DFT results

Compound	Space group	Case	lab value	Theory	Remark	Result
trigonal NiIn2	P-3m1	-	-	PBEsol	without LO-TO splitting	highest Γ-point phonon frequency 211 cm⁻¹
rhombohedral BiScSeTe2	R3m	-	-	PBE+D3(BJ)	-	lowest ω_opt(Γ) (< 0 if imaginary) 41.80 cm⁻¹
rhombohedral CoNi2Cu2	R3m	-	-	PBEsol	-	a-axis lattice constant 2.467 Å; cell length c 30.50 Å; density 9.404 g/cm3; mean nearest-neighbour (NN) spacing 2.446 Å; shortest Cu–neighbor distance in the first coordination shell 2.467 Å; d_max from Cu to its first coordination shell 2.519 Å
rhombohedral ordered InTe0.5Se0.5	R3m	-	-	PET-OMAD-S+D3(BJ) (machine-learned potential)	-	modulus of rigidity (Hill average) 15.43 GPa; Young's modulus E in the Hill approximation 40.11 GPa; elastic constant C11 59.65 GPa; elastic constant C12 23.34 GPa; elastic constant C13 20.74 GPa; elastic constant C33 52.47 GPa
hexagonal K5AuPSb	P63mc	-	-	LDA	-	density 3.421 g/cm3; mean nearest-neighbour (NN) spacing 2.967 Å; a-axis lattice constant 5.645 Å; cell length c 19.18 Å; first-shell ⟨d⟩ at the Sb site 2.666 Å
Ag2PbSnS4	C2/m	-	-	r2SCAN	-	a-axis lattice constant 12.71 Å; unit-cell edge length b 3.898 Å; cell length c 6.941 Å; density 6.601 g/cm3; mean nearest-neighbour (NN) spacing 2.701 Å; angle β between the conventional lattice vectors a and c 101.5 °
orthorhombic CoNiGe2	Pmc21	-	-	PBE	-	N(E) within ~0.2 eV of EF 0.328 states/eV per atom
hexagonal TlNbC2	P63mc	-	-	PBE	-	modulus of rigidity (Hill average) 33.87 GPa; Young's modulus E in the Hill approximation 91.47 GPa; elastic constant C11 194.1 GPa; elastic constant C12 106.0 GPa; elastic constant C13 39.17 GPa
orthorhombic ordered TlCl0.5I0.5	Amm2	-4.5% uniaxial strain along [100]	-	WC	-	computed bandgap energy 1.50 eV
monoclinic CuAlSb4O12	P2/m	-	-	PBE	-	maximum local spin moment 0.168 μB
tetragonal LiInSe2	P-4m2	-	LiInSe2 (Pna21): band gap 2.85 eV	optB88-vdW	-	computed smallest direct gap 1.050 eV
trigonal TiTaSeTe3	P3m1	on the lattice of WTaSeTe3	-	vdW-DF2	-	N(E) within ~0.2 eV of EF 0.756 states/eV per atom
rhombohedral InGaSe3	R32	on the lattice of InGaS3	-	PBEsol	-	modulus of rigidity (Hill average) 20.00 GPa; Young's modulus E in the Hill approximation 57.18 GPa; elastic constant C11 179.9 GPa; elastic constant C12 136.2 GPa; elastic constant C13 109.4 GPa; elastic constant C33 160.7 GPa
Sb2SeTe2	-	free-standing 2D crystal	-	LDA	without LO-TO splitting	highest Γ-point phonon frequency 192 cm⁻¹
stishovite (SiO2)	P42/mnm	-	volume 7.75 Å³/atom (diffraction)	SevenNet-l3i5 (machine-learned potential)	-	V/N 8.0 Å3/atom
monoclinic HfWSi4	P2/c	-	-	BLYP	-	computed bandgap energy 0.00 eV
ZrSi4C5	R3m	-	-	PBE	-	conduction-band effective mass 0.31 m_0
tetragonal TiVO4	I-4m2	started as Imm2	-	PBEsol	-	V/N 10.9 Å3/atom
hexagonal ScTaSe2Te2	P-6m2	-	-	rev-vdW-DF2	-	V/N 26.4 Å3/atom
In2GaAsSb2	Pmn21	-1.2% uniaxial strain along [100]	-	PBEsol	-	d_max from As to its first coordination shell 2.664 Å; ⟨ε⊥⟩ 0.323 %
rhombohedral Sr3EuSi8	R32	-	-	SevenNet-0 (machine-learned potential)	-	heat of formation -0.39 eV atom⁻¹
BaNi2As2O8	R-3	-	-	PW91	-	computed bandgap energy 1.68 eV
cubic NaTl2CrF6	Fm-3m	-	-	PBE+U	-	heat of formation -2.71 eV atom⁻¹
SnSi5Ge6	P3m1	-1.5% biaxial strain in the (0001) plane	-	LDA	-	computed bandgap energy 0.00 eV
tetragonal Ag2LaNdO4	I-4m2	on the lattice of Na2LaNdO4	-	PBEsol	-	mean nearest-neighbour (NN) spacing 2.357 Å; mean bond length between the Ag site and its 4 nearest neighbours 2.401 Å
rhombohedral Li2NbOsO6	R-3	-	-	WC	doubtful: it includes the strain energy of another functional's geometry	heat of formation -1.97 eV atom⁻¹
HfZrO4	Pc	+1% biaxial strain in the (010) plane	-	r2SCAN	-	a-axis lattice constant 5.185 Å; unit-cell edge length b 5.158 Å; cell length c 5.366 Å; density 7.828 g/cm3; mean nearest-neighbour (NN) spacing 2.078 Å; shortest Zr–neighbor distance in the first coordination shell 2.044 Å
rhombohedral Rb4ZnPAs	R3m	-	-	PBEsol	-	conduction-band effective mass 0.25 m_0
orthorhombic ordered Sn0.5Si0.5O2	Pnc2	-	-	AM05	-	V/N 9.9 Å3/atom
monoclinic ordered Ta0.5Nb0.5O2	P21/c	+3.6% biaxial strain in the (100) plane, other dimensions held	-	PBEsol	-	N(E) within ~0.4 eV of EF 0.451 states/eV per atom; E(ε) − E(0) 50.68 meV atom⁻¹; average in-plane normal stress (+ tensile, − compressive) 18.48 GPa
cubic MnFeCo6	Fm-3m	-	-	PBE	-	B0 151 GPa
rhombohedral TiCuW2	R3m	-	-	PBEsol	-	(ρλ)_c 15.65 10⁻¹⁶ Ω m²